Calculated properties

formula; space group; system; theory; remark; result; lab value
α-manganese selenide; Fm-3m; -; r2SCAN meta-GGA; not the ground state; largest on-site spin moment 4.646 Bohr magnetons; -
barium orthosilicate; P21/m; -; MACE-MPA-0 (machine-learned potential); -; atomic volume 18.7 Å³ per atom; Ba2SiO4 (Pnma): volume = 15.84 Å³/atom (diffraction)
Hg2BrI; P42cm; on the lattice of Au2BrI; DFT-LDA; -; DOS within ~0.2 eV of EF 0.927 states/eV per atom; -
Cd3MoN4; Pmn21; -; DFT (PBEsol); -; K0 127 GPa; -
Al2B2AsBi3; C2; -; HSE06 hybrid DFT; -; theoretical band gap 0.52 eV; -
α-ThSi2-type lanthanum digermanide; I41/amd; +1% uniaxial strain along [001]; HSE06 hybrid DFT; doubtful; DOS within ~0.2 eV of EF 0.281 states/eV per atom; -
scandium(III) sulfide; C2/m; -2.25% uniaxial strain along [010]; PET-OMat-S (machine-learned potential); -; atomic volume 21.3 Å³ per atom; -
mercury sulfide; C2; -; rVV10; -; theoretical band gap 1.14 eV; HgS (P3221): band gap = 2.27 eV (roughly, an optical gap, at an unstated temperature)
TaVB4; P6/mmm; on the lattice of ScVB4; HSE06 hybrid DFT; -; theoretical band gap 0.00 eV; -
Ti3Ru4Cu; Pmmm; -; DFT (PBEsol); -; "DOS within ~0.2 eV of EF 0.671 states/eV per atom; G_VRH 94.08 GPa; VRH Young's modulus 248.9 GPa; Poisson's ratio (Voigt–Reuss–Hill average) 0.323; polycrystalline longitudinal elastic wave velocity vl 6.226 km s⁻¹; isotropic aggregate VS 3.184 km s⁻¹"; -
Li3AgBr3I; Cm; -; PET-OMat-S (machine-learned potential); -; atomic volume 28.6 Å³ per atom; -
Sr2Ca4TeSe4S; C2; -; r2SCAN meta-GGA; doubtful; electron effective mass 0.40 m_0; -
tin dioxide; I-4; -; vdW-DF3-opt1; -; theoretical minimum direct energy gap 2.320 eV; SnO2 (P42/mnm): band gap = 3.5 eV (n-type electrode)
La2NiAs2; I4/mmm; -; HSE12; -; atomic volume 26.9 Å³ per atom; -
Zn2Ge2P3Bi; C2; -; DFT (PBEsol); -; "hole eff. mass (directional harmonic avg.) 0.245 m_0; G_VRH 39.45 GPa; VRH Young's modulus 99.41 GPa; Poisson's ratio (Voigt–Reuss–Hill average) 0.260; polycrystalline longitudinal elastic wave velocity vl 4.729 km s⁻¹"; -
wurtzite mercury telluride; -; -; r2SCAN meta-GGA; -; ΔEf -0.19 eV per atom; HgTe (F-43m): formation enthalpy = -7.6 kcal/mol, or -0.165 eV/atom (298 K)
LaCo2In2B; P4/mmm; -; AM05; doubtful: it includes the strain energy of another functional's geometry; ΔEf -0.23 eV per atom; -
ZrSnGe2O8; Imm2; -; DFT (PBEsol); -; hole eff. mass (directional harmonic avg.) 1.583 m_0; -
Sr2YScAg4Zn2; C222; -; DFT (PBEsol); -; DOS within ~0.2 eV of EF 0.903 states/eV per atom; -
Pt2Al3; I4/mmm; on the lattice of Ru2Al3; BEEF-vdW; -; theoretical band gap 0.00 eV; -
Cd2TiSe2S2; Fmm2; on the lattice of Cd2SnSe2S2; DFT (PBEsol); without LO-TO splitting; ω_max(Γ) 411 cm-1; -
Ni2CuIn; P4/mmm; -; r2SCAN meta-GGA; doubtful; average vF 4.123 10⁵ m/s; -
copper germanium telluride; Imm2; -; HSE06 hybrid DFT; doubtful: it includes the strain energy of another functional's geometry; ΔEf -0.19 eV per atom; Cu2GeTe3 (phase not stated): formation enthalpy = -92 kJ/mol (298 K, EMF)
2H-ScCuO2; -; -; DFT-LDA; -; theoretical minimum direct energy gap 2.319 eV; ScCuO2 (3-layer polytype, R-3m): optical gap = 3.88 eV (powder, UV-vis absorption spectra)